{"formula": "ZrAt2", "sg": "P63/mmc, no. 194", "case": "temperature: 600, bands: hse06, carriers: electrons, doping: 19", "xc": "phonons at Γ and the response to a field (r2SCAN+D4)", "total (electronic + ionic) dielectric constant passed to AMSET": 12.5, "effective energy of the polar optical phonons [meV]": 26}
{"formula": "Zn2NCl", "sg": "Pna21", "xc": "DFT-r2SCAN", "net spin moment [Bohr magnetons per atom]": 0.0}
{"formula": "KNbS2", "sg": "P63/mmc", "xc": "DFT-r2SCAN", "V/N [Å³ per atom]": 20, "experiment": "volume = 19.65 Å³/atom (diffraction)"}
{"formula": "ordered Sr0.5Ca0.5Ga2I4", "sg": "I-4, no. 82", "xc": "DFT-r2SCAN", "V/N [Å³ per atom]": 37}
{"formula": "LaMgZnNbN4", "sg": "I-4, no. 82", "xc": "DFT-r2SCAN", "compression modulus [GPa]": 123}
{"formula": "DyMg7", "sg": "I4/mmm", "xc": "DFT-r2SCAN", "elastic shear modulus [GPa]": 21, "Young's modulus of elasticity [GPa]": 54}
{"formula": "LaNb3O6 (lanthanum niobium oxide)", "sg": "P6322, no. 182", "xc": "DFT-r2SCAN", "total (electronic + ionic) dielectric constant": 14}
{"formula": "ordered Na0.125Li0.875Mg0.5Cd0.5Bi", "sg": "Cm, no. 8", "xc": "r2SCAN+rVV10", "net spin moment [Bohr magnetons per atom]": 0.0}
{"formula": "ordered Mg0.2Zn0.8O", "sg": "P3m1, no. 156", "xc": "DFT-r2SCAN", "largest principal value of the r2SCAN BTE lattice thermal conductivity tensor at 300 K [W m-1 K-1]": 35.78}
{"formula": "hexagonal Gd2O3", "sg": "P-3m1", "xc": "DFT-HSE06", "calculated band-gap energy [eV]": 5.6, "experiment": "Gd2O3 (bixbyite, Ia-3): band gap = 5.3 eV"}
{"formula": "ordered Mg0.2Zn0.8S", "sg": "P3m1, no. 156", "xc": "DFT-r2SCAN", "V/N [Å³ per atom]": 20}
{"formula": "SrCu2Ga intermetallic", "sg": "R-3m, no. 166", "case": "(0001) surface plane", "xc": "DFT-PBEsol", "E_surf [J/m²]": 0.8}
{"formula": "LiY6Al3Se14 (lithium yttrium aluminum selenide)", "sg": "P3, no. 143", "xc": "r2SCAN+rVV10", "density ρ [g cm⁻³]": 5.14, "energy relative to the most stable decomposition products [meV atom⁻¹]": 10, "atomization energy per atom [eV atom⁻¹]": 4.97}
{"formula": "Lu3HfN4 (lutetium hafnium nitride)", "sg": "Cmmm, no. 65", "xc": "DFT-r2SCAN", "transport spin polarisation Pt (negative for minority spin) [%]": 0.00, "lowest intraband plasma frequency over all polarization directions [eV]": 5.10, "ωp (maximum over directions) [eV]": 5.42, "electron mean free path–resistivity product λρ_0 [10⁻¹⁶ Ω m²]": 18.0, "resistivity × electron MFP, best axis [10⁻¹⁶ Ω m²]": 17.3, "highest ρλ among the transport axes [10⁻¹⁶ Ω m²]": 19.3}
{"formula": "PdPtS2", "sg": "P42/m", "xc": "DFT-HSE06", "V/N [Å³ per atom]": 17}
{"formula": "Sb2O3F3", "sg": "R32, no. 155", "xc": "r2SCAN+rVV10", "ωp (E ∥ a) [eV]": 3.22, "intraband plasma frequency for b-axis polarisation [eV]": 3.22, "intraband plasma frequency for c-axis polarisation [eV]": 3.79, "ωp (maximum over directions) [eV]": 3.79}
{"formula": "BeAl2SiN4", "sg": "I-4, no. 82", "xc": "r2SCAN, of the electrons alone, at long wavelengths", "double refraction": 0.000, "index of refraction": 2.066}
{"formula": "ZnBe31O32 (zinc beryllium oxide)", "sg": "P-4m2, no. 115", "xc": "DFT-r2SCAN", "largest principal value of the r2SCAN BTE lattice thermal conductivity tensor at 300 K [W m-1 K-1]": 161.49}
{"formula": "CaNiCo2O6", "sg": "Pnma", "case": "(111) surface", "xc": "r2SCAN+rVV10", "E_surf [J/m²]": 1.6}
{"formula": "TiSiO4", "sg": "I41/amd, no. 141", "case": "non-spin-polarized", "xc": "DFT-r2SCAN", "enthalpy of formation [eV atom⁻¹]": -3.1}
{"formula": "beta-NaFeO2-type MgSiN2", "xc": "r2SCAN+rVV10", "compression modulus [GPa]": 188, "experiment": "bulk modulus = 184 GPa (powder)"}
{"formula": "Sc2Zr3N4 (scandium zirconium nitride)", "sg": "P-3m1, no. 164", "xc": "DFT-r2SCAN", "enthalpy of formation [eV atom⁻¹]": -1.9}
{"formula": "Sc3TiN4 (scandium titanium nitride)", "sg": "Pm-3m, no. 221", "xc": "DFT-r2SCAN", "lowest optical phonon frequency ω_opt(Γ) [cm-1]": 224, "highest Γ-point phonon frequency without LO–TO splitting [cm-1]": 579}
{"formula": "TiNb2C3 (titanium niobium carbide)", "sg": "C2/m, no. 12", "xc": "DFT-r2SCAN", "compression modulus [GPa]": 296}